NaCl-type MgTe was studied in LDA, where its calculated energy gap equals 0.3 eV. Measurements on MgTe (phase not stated) find a band gap of 3.6 eV.
tetragonal ScCd2 [I41/amd] (in the ScZn2 lattice) was studied in LDA, where its calculated energy gap equals 0.0 eV.
HfZrO4 [Pc] (+1% uniaxial strain along [010]) was studied in PBE, where its calculated energy gap equals 3.9 eV.
zinc-blende AlAs [F-43m] ([110]–[001] shear strain: +4.5%) was studied in PBE, where its calculated energy gap equals 1.3 eV. In experiments on unstrained AlAs (F-43m), the band gap is 2.16 eV (approximate).
Within PW91, a sheet of Hf3Se5Te (-1.2% biaxial strain in its plane) (remark: doubtful: the gap is so narrow that the bands may be crossed or inverted) is found to have a calculated energy gap of 0.1 eV.
Within GW (G₀W₀@PBE), Ga2TeSe [R3m] (at 2 GPa) is found to have a calculated energy gap of 0.7 eV. When GaTe0.5Se0.5 (alloy, monoclinic, C2/m) is measured, the band gap is 1.8 eV (nanostructure, photoluminescence).
Within BLYP, tetragonal Co3Pt2Cu3 [P-4m2] is found to have a calculated energy gap of 0.0 eV.
Within GW (G₀W₀@PBE), tetragonal ZrOS [P4/nmm] (biaxially strained by +1% in the (001) plane) is found to have a calculated energy gap of 1.9 eV.
A nanosheet of MnCl2 was studied in LDA+U (remark: not the ground state), where its calculated energy gap equals 3.2 eV.
Within r2SCAN, SrSc2TiO6 [R32] is found to have a calculated energy gap of 2.5 eV.
Ba2HfTe4 [I4/mmm] was studied in PBEsol, where its calculated energy gap equals 0.0 eV.
Within PBE+D2, rhombohedral InAl3O6 [R3] is found to have a calculated energy gap of 3.5 eV.
cotunnite-type CaH2 [Pnma] (-2.4% biaxial strain in the (010) plane, other dimensions held) was studied in HSE06@PBE, where its calculated energy gap equals 4.1 eV.
rhombohedral InSe [R3m] was studied in SCAN, where its calculated energy gap equals 0.6 eV. As measured, it has a band gap of 1.26 eV (γ, single crystal, 300 K, direct).
monoclinic HfTiO4 [C2] (under biaxial strain of +2% in the (001) plane, other dimensions fixed) was studied in optB88-vdW, where its calculated energy gap equals 2.7 eV. As measured, HfTiO4 (orthorhombic, Pbcn) has an optical gap of 3.42 eV (film, annealed, indirect allowed transition, XPS Hf:Ti 0.38:0.62, optical absorption).
Within HSE06@PBE, orthorhombic HfSi2O6 [C222] ([010] axis strained uniaxially by -2%) is found to have a calculated energy gap of 6.6 eV.
tetragonal TiWO5 [I4mm] (under 9 GPa) was studied in PBE, where its calculated energy gap equals 0.9 eV.
Within PBE0@PBE, cubic WO3 is found to have a calculated energy gap of 2.8 eV. Experiment gives WO3 (monoclinic) a band gap of 2.6 eV (approximate value).
hexagonal Al2SeS [P-6m2] was studied in HSE06@PBE, where its calculated energy gap equals 2.0 eV.
Within revPBE, Hf2NbN3 [P-3m1] is found to have a calculated energy gap of 0.0 eV.
Within GW (G₀W₀@PBE), tetragonal Li2SrSnS4 [I-42m] (under uniaxial strain of +2.4% in the [100] direction, other dimensions fixed) is found to have a calculated energy gap of 3.9 eV. As measured, unstrained Li2SrSnS4 (tetragonal, I-42m) has a band gap of 3.1 eV.
Within PBE, rhombohedral GaInO3 [R-3] is found to have a calculated energy gap of 1.8 eV. In experiments on GaInO3 (β-Ga2O3 type, C2/m), the band gap is 3.3 eV (approximate).
trigonal Sc2Ge2Te5 [P-3m1] (under biaxial strain of +1.5% in the (0001) plane, other dimensions fixed) was studied in HSE06, where its calculated energy gap equals 1.1 eV.
rhombohedral LaBiAl2O6 [R32] (biaxially strained by +1% in the (0001) plane) was studied in HSE06@PBE, where its calculated energy gap equals 3.9 eV.